First-principles data

Tl2Ba2CaCu2O8 [I4/mmm]
functional: r2SCAN+U
average volume per atom: 14.9 Å³ per atom
expt.: volume = 14.52 Å³/atom (diffraction)

Ir3Ge7-type molybdenum antimonide
functional: AM05
unit cell dimension a: 9.523 Å
expt.: a = 9.569 Å (cubic Ir3Ge7-type, 300 K, powder X-ray diffraction)

Pb₇O₄(BO₃)Br₃ [C2/c], based on the r2SCAN crystal structure
functional: B3LYP
remark: it relaxed far from the starting structure
theoretical smallest direct band-gap energy Eg,dir: 3.32 eV

cadmium(II) chloride [R3̄m]
functional: r2SCAN+rVV10
average volume per atom: 24.7 Å³ per atom
expt.: volume = 24.94 Å³/atom (diffraction)

rhombohedral nickel monosulfide
functional: AM05
local spin moment on Ni: 0.00 μ_B
expt.: NiS (NiAs type, P63/mmc): ordered moment = 1.66 μB (for Ni, 4.2 K, neutron diffraction)

ScF3 [Pm-3m]
functional: rVV10
E_f: -4.09 eV per atom
expt.: formation enthalpy = -389.4 kcal/mol (298 K)

TlTaS₃ [Pnma], based on the r2SCAN crystal structure
functional: r2SCANh
theoretical energy band gap: 1.19 eV
expt.: optical gap = 0.78 eV (at an unstated temperature)

KV₄O₁₀ [Cmcm]
functional: MS2
local spin moment on V: 0.26 μ_B